K2B12F12·4H2O (P-1): theory against experiment

Volume
- calculated, r2SCAN: 11.01 Å³/atom
- experiment: 11.16 Å³/atom (110 K, diffraction)